Calculated properties

rutile-type iridium(IV) oxide, As incorporated on the O sublattice, 1 in every 16 substituted | optB86b-vdW | density of states within about 0.4 eV of the Fermi level: 0.473 states/eV per atom
rhombohedral Ti3Pd4 (R-3), Co incorporated on the Pd sublattice (8-fold site), 1 in every 16 substituted | r2SCAN+rVV10 | density of states within about 0.4 eV of the Fermi level: 0.948 states/eV per atom
vanadium(IV) oxide(R) | PBEsol | volume: 9.6 Å³ per atom [measured: volume 9.77 Å³/atom (diffraction)]
Cd3PCl3 (Pm), N substituting for P, 1 in 4 | PBEsol | substitution energy: 1.15 eV
tetragonal Cd2GeSe4 (I-42m) | r²SCAN | hole mass (harmonic mean over directions): 0.761 m_e
Sr2Rh2GeSi (P4mm) | r2SCAN+rVV10 | density of states within about 0.4 eV of the Fermi level: 0.483 states/eV per atom
tetragonal SrBeAsH (P4/nmm), neutral As antisite on the Be site, 32-atom host supercell | revM06 (remark: doubtful) | net spin moment of the cell: 0.000 μB | largest spin moment on one atom: 0.000 μB
tetragonal MgAg2SiSe4 (I-42m), Cu incorporated on the Ag sublattice, Cu doping level: 10% | r2SCAN50 | computed widest gap near the Fermi level: 4.472 eV | computed gap between filled and empty levels: 4.472 eV
cubic V15Pt (Pm-3m), neutral Pt antisite on the vanadium site (site 1 of 4), in the vanadium-rich limit, using a cell of 32 atoms | r2SCAN+SOC | formation energy: 0.69 eV
RuIr3 (I4/mmm), Fe substituting for Ir (site 2 of 2), 1 in 24 | r²SCAN (remark: doubtful) | substitution energy: -0.01 eV
Ti6NiAl2 (P-62m), neutral Ti vacancy (14-fold site), 27-atom cell | HSE06 | density of states within about 0.4 eV of the Fermi level: 0.712 states/eV per atom
orthorhombic Ti5Te (Cmmm) | HSE06 | density of states within about 0.4 eV of the Fermi level: 0.776 states/eV per atom